DFT results

Compound	Space group	Case	expt.	Theory	Remark	Result
Bi1 S3 Sb1	-	free-standing 2D crystal	-	HSE06@PBE	doubtful	E_vac − E_CBM 4.96 eV
tetragonal Ca1 H4 Rb2	I4/mmm	-3% biaxial (110) strain at constant perpendicular cell length	-	DFT-r2SCAN	without LO-TO splitting	highest Γ-point phonon frequency 1248 cm⁻¹
monoclinic ordered Sc0.375In0.25Al0.375N	C2/m	C2/m ordered phase, 33% dissimilar pairs	-	PET-OMAD-S+D3(BJ) (machine-learned potential)	-	volume 10.3 Å^3/atom
trigonal ordered In1.5Ga1.5N2As	P3m1	-1% equibiaxial strain in (10-10)	-	WC	-	density of electronic states g(E) within roughly 0.4 eV on either side of the Fermi level 0.074 states/eV per atom
anhydrite II (calcium sulphate)	-	-2.4% equibiaxial strain in (001)	-	DFT-r2SCAN	-	conduction-band effective mass 0.53 m_0
tetragonal ordered SrHf0.5Ti0.5O3	P4/mmm	+3% equibiaxial strain in (001)	-	RPBE	-	volume 14.1 Å^3/atom
trigonal ordered SnS1.5Se0.5	P3m1	-	-	DFT (LDA)	-	conduction-band effective mass 0.33 m_0
tetragonal Ga5 In2 N7	I-4m2	-1.6% equibiaxial strain in (001)	-	SevenNet-0+D3(BJ) (machine-learned potential)	-	volume 12.4 Å^3/atom
ZrW2TiSi4	Pmm2	at 4 GPa	-	DFT (LDA)	-	volume 14.7 Å^3/atom
trigonal As1 Ga3 N1 P1	P3m1	-	-	DFT-PBEsol	-	formation enthalpy -0.18 eV atom⁻¹
hexagonal Ge1 Ni3 Pd3 Si2	P-6	+0.8% equibiaxial strain in (0001)	-	DFT-PBEsol	-	out-of-plane strain normal to (0001) -1.145 %
orthorhombic tritantalum pentanitride (Ta3N5)	Imm2	+1.5% equibiaxial strain in (001)	-	DFT-PBEsol	-	calculated band gap 1.24 eV
Ti2Mo2CN3	P3m1	-	-	DFT-PBE	-	formation enthalpy -0.74 eV atom⁻¹
cubic calcium sulphide (CaS)	Fm-3m	at the lattice parameters of SrS	unstrained CaS (Fm-3m): smallest direct gap = 5.34 eV	DFT-HSE06	-	calculated direct band gap 4.261 eV
cubic ordered Mg2Sn0.5Si0.5O4	F-43m	-0.8% equibiaxial strain in (001)	-	SevenNet-0 (machine-learned potential)	-	volume 10.6 Å^3/atom
tungsten(IV) selenide (WSe2)	-	free-standing 2D crystal, in-plane strain: -0.5%, biaxial	-	DFT-r2SCAN	-	E_vac − E_CBM 3.60 eV
In3AsSb2	Cm	Cm order	-	HSEsol	doubtful: it includes the strain energy of another functional's geometry	energy per atom referenced to the Imm2 atomic arrangement -0.002 meV/atom
trigonal Ge1 O8 Si2 Ti1	P3m1	at the lattice parameters of ZrGeSi2O8	-	DFT-PBEsol	-	calculated direct band gap 4.068 eV
Li3NbS4	P-43m	-	-	PET-OMat-S (machine-learned potential)	-	arithmetic mean of the Voigt and Reuss shear moduli 6.28 GPa; VRH Young's modulus 15.90 GPa; single-crystal elastic constant C11 30.41 GPa; single-crystal elastic constant C12 1.83 GPa; single-crystal elastic constant C44 3.35 GPa; ν_VRH 0.267
monoclinic O8 Ta3 W1	P2/m	-	-	DFT-PBE	-	ρ 9.983 g/cm^3; mean nearest-neighbour (NN) spacing 2.016 Å; lattice parameter a 4.997 Å; length of lattice vector b 2.842 Å; lattice constant c 10.01 Å; β (conventional cell) 90.22 degrees
monoclinic ordered NbAs0.75P0.25	C2	-0.8% equibiaxial strain in (010)	-	DFT-PBEsol	-	energy relative to the unstrained structure 2.444 meV/atom; ⟨σ∥⟩ (tension positive) -2.818 GPa
hexagonal molybdenum monophosphide (MoP)	P63/mmc	-	-	DFT (LDA)	-	electronic density of states at the Fermi level N(EF) 0.418 states/eV per atom; average Fermi velocity 6.184 10⁵ m/s
orthorhombic Ga6 N1 P5	C222	-1.2% equibiaxial strain in (001)	-	GFN1-xTB (tight binding)	-	energy relative to the unstrained structure 2.113 meV/atom; ⟨σ∥⟩ (tension positive) -1.379 GPa
orthorhombic palladium monogermanide (PdGe)	Pmma	-	-	DFT-r2SCAN	doubtful: it includes the strain energy of another functional's geometry	formation enthalpy -0.11 eV atom⁻¹
SnZnS2	P4/mmm	-	-	DFT-PBE	-	average Fermi velocity 6.881 10⁵ m/s
lithium niobate-type zinc metagermanate	-	+2% equibiaxial strain in (0001)	-	r2SCAN+D3(BJ)	-	calculated direct band gap 2.012 eV
rhombohedral BiAlO3	R3c	+2% biaxial strain in the (0001) plane	unstrained BiAlO3 (R3c): a = 5.375, c = 13.391 Å (powder); unstrained BiAlO3 (perovskite, R3c): density = 8.201 g/cm³ (from unit-cell volume)	DFT-PBEsol	-	lattice parameter a 5.467 Å; lattice constant c 13.12 Å; ρ 8.332 g/cm^3; mean nearest-neighbour (NN) spacing 1.994 Å; minimum first-shell coordination distance d_min of O 1.905 Å; distance from O to its farthest first-shell neighbor 1.985 Å
orthorhombic Ag2 Ba1 Se4 Ti1	I222	-3% biaxial (010) strain at constant perpendicular cell length	-	PET-MAD-S 1.6 (machine-learned potential)	-	energy relative to the unstrained structure 14.05 meV/atom; ⟨σ∥⟩ (tension positive) -2.949 GPa
AsSbSe3	-	sheet	-	MS2	doubtful	E_vac − E_CBM 4.54 eV
cubic SrHfO3	Pm-3m	-	SrHfO3 (orthorhombic perovskite, Pnma): shear modulus = 87.9 GPa (ceramic, 298 K, 91% dense, ultrasonic pulse-echo), Young's modulus = 220 GPa (ceramic, 298 K, 91% dense, ultrasonic pulse-echo)	PET-OMAD-S (machine-learned potential)	-	arithmetic mean of the Voigt and Reuss shear moduli 99.21 GPa; VRH Young's modulus 248.8 GPa; single-crystal elastic constant C11 355.1 GPa; single-crystal elastic constant C12 74.98 GPa; single-crystal elastic constant C44 78.53 GPa; ν_VRH 0.254
rhombohedral ordered Zn0.75Hg0.25Se0.25Te0.75	R3m	-	-	PET-OMat-S (machine-learned potential)	-	wavenumber of the lowest-lying optical phonon at the Brillouin zone centre (negative if imaginary) 23.46 cm⁻¹
Hf2Ti2S4TeSe3	-	sheet, +0.75% uniaxial strain along a shortest lattice vector	-	DFT-r2SCAN	-	calculated band gap 0.26 eV